Within HISS, the ZnTe(11-20) surface [No. 181] (film thickness 7.1 Å) is found to have an EA of 3.87 eV. In experiments on ZnTe (F-43m), the electron affinity is 3.53 eV.
Within GW (G₀W₀@r2SCAN), a neutral missing Mn atom (site 2 of 2) in MnNa2SiSe4 [No. 81] (32-atom host supercell) is found to have a calculated largest E_g near the Fermi energy of 1.949 eV.
Within r2SCAN, Re-site vanadium (site 1 of 2) in MoRe3O12 [No. 47] (substitution level 1/6) is found to have a density of states within about 0.4 eV of the Fermi energy of 0.167 states/eV per atom.
Within WC, the (11-20) surface of CaLaPd4Ga2 [P-6m2] (6.5 Å film) is found to have an electron work function of 3.27 eV.
Within r2SCAN, Si substituting for As in CaTaAs2 [R-3m] (1 in 14) is found to have an energy of substitution of 1.37 eV.
Within HISS, La2SeF2Cl2 [R-3m] is found to have a calculated electronic band gap of 4.11 eV.
Nb-site Cr in A15 SnNb3 [No. 223] (substitution level 1/24) was studied in PBEsol, where its lattice parameter along the a axis equals 5.239 Å, its doped-site bond distance d_avg, averaged over the 14 nearest neighbours equals 3.024 Å and its atomic volume change ΔΩ/Ω_0 equals -0.952 %.
In2Sb4Se4Te5 [No. 8] was studied in r2SCAN+D3(BJ)-ATM, where its V/N equals 30.2 Å³/atom.
A neutral interstitial O atom in GaZnIr2 [No. 123] (32-atom host supercell, chemical potentials taken from the elemental phases) was studied in HSE06 (remark: doubtful: it includes the strain energy of another functional's geometry), where its formation energy equals 2.20 eV.
Neutral antisite Al on the Sb sublattice (site 2 of 2) in Al4PAsSb2 [No. 160] (32-atom host supercell) was studied in TPSS (remark: doubtful), where its net spin magnetic moment per cell equals 0.222 μB and its largest single-site spin moment (m_max) equals 0.023 μB.
A neutral Pd vacancy in RhPd3 [Pm-3m] (32-atom cell, Rh-rich) was studied in MACE-MPA-0 (machine-learned potential), where its formation energy equals 1.39 eV.
Within optB88-vdW, Ge-site Sn in Ir4La2GeAs3 [No. 115] (substitution level 1/4) is found to have a density of states within about 0.4 eV of the Fermi energy of 0.576 states/eV per atom.
S-site B (4-fold site) in Chevrel-phase Mo3S4 (substitution level 1/16) was studied in r2SCAN, where its lattice parameter along the a axis equals 9.408 Å, its lattice constant c equals 10.74 Å, its doped-site bond distance d_avg, averaged over the 4 nearest neighbours equals 2.172 Å and its atomic volume change ΔΩ/Ω_0 equals 0.285 %.
AlAu2Pd3 [No. 65] was studied in PET-OMAD-S (machine-learned potential), where its B_0 equals 174 GPa.
the PdPS(001) surface [No. 198] (film thickness 14.5 Å) was studied in rMS-RPBEl, where its electron work function equals 5.08 eV.
Within optB88-vdW, a neutral Sr vacancy in SrGa2Te4 [Cccm] (28-atom cell) is found to have a calculated largest E_g near the Fermi energy of 0.557 eV and a calculated electronic gap between occupied and empty levels of 0.000 eV. Measurements on undoped SrGa2Te4 (I4/mcm) find a band gap of 0.93 eV (powder, 295 K, diffuse reflectance).
Ni-site Fe in Cu2NiPt [No. 139] (substitution level 1/8) was studied in r2SCAN (remark: doubtful), where its lattice parameter along the a axis equals 3.661 Å and its lattice constant c equals 7.357 Å.
SrGe2IBr5 [No. 8] was studied in r2SCAN+rVV10 (remark: doubtful), where its electron effective mass equals 0.58 mₑ.
the Ga2AlLi3O6(010) surface [No. 8] (film thickness 4.6 Å) was studied in HSE12 (remark: doubtful: it includes the strain energy of another functional's geometry), where its surface formation energy equals 0.91 J/m^2.
WSe3O12 [No. 148] was studied in r2SCAN, where its directionally averaged hole effective mass (harmonic mean) equals 2.172 mₑ and its energy relative to the composition-weighted average of WO3 and SeO3 in their R-3c forms equals 1.270 meV atom⁻¹.
the AlNaFr2Cl6(110) surface [No. 225] (film thickness 14.6 Å) was studied in HSE06, where its EA equals 2.39 eV.
Within PBEsol, a thin (101)-oriented layer of GaRuSr (~8 Å thick, indexed on the ordered crystal's axes, outermost Ga replaced by Sn) is found to have a ⟨d_NN⟩ of 2.641 Å, a height difference Δz between the highest and lowest atoms of 7.140 Å and a substituent–host nearest-neighbor distance in the film of 2.616 Å.
Within LDA, the (001) surface of CuGaOS [P21/c] (14.7 Å film) is found to have a calculated electronic band gap of 0.48 eV.
A thin (101)-oriented layer of PdPt2Fe3 (t_film ≈ 10 Å, surface ∥ parent {301}_tet) was studied in v2-sregTM, where its net spin moment equals 1.70 μB/atom.
Within BEEF-vdW, ScYSe2 [No. 160] is found to have a calculated electronic band gap of 0.00 eV.
A neutral Cu vacancy (next to 4 Ag and 8 Cu) in Ag6Cu5Al [Amm2] (36-atom cell, from the pure elements) was studied in LDA (remark: doubtful: it includes the strain energy of another functional's geometry), where its formation energy equals 1.19 eV.
Neutral antisite Ga on the As sublattice (site 4 of 4) in Al6GaP3As4 [No. 44] (28-atom host supercell) was studied in r2SCAN (remark: doubtful: the moment doesn't fit the electron count, so bands are partly filled on this k-mesh), where its net spin magnetic moment per cell equals 1 μB and its largest single-site spin moment (m_max) equals 0.190 μB.
NiCaN [No. 131] was studied in LDA, where its density of states within about 0.4 eV of the Fermi energy equals 0.478 states/eV per atom.
the SnNi(10-10) surface [No. 191] (film thickness 10.6 Å) was studied in HSE06 (remark: doubtful: it includes the strain energy of another functional's geometry), where its surface formation energy equals 1.18 J/m^2.
Within HSE06, CdPb4S5 [No. 71] is found to have a ΔH_f of -0.57 eV/atom.
the Pt4BaSi4(100) surface [No. 87] (film thickness 8.4 Å) was studied in r2SCAN+SOC (remark: doubtful: it includes the strain energy of another functional's geometry), where its surface formation energy equals 1.27 J/m^2.
Within HSE06, As-site Si (site 3 of 5) in Ga2In6As5Sb3 [No. 6] (substitution level 1/10) is found to have an energy of substitution of 1.57 eV.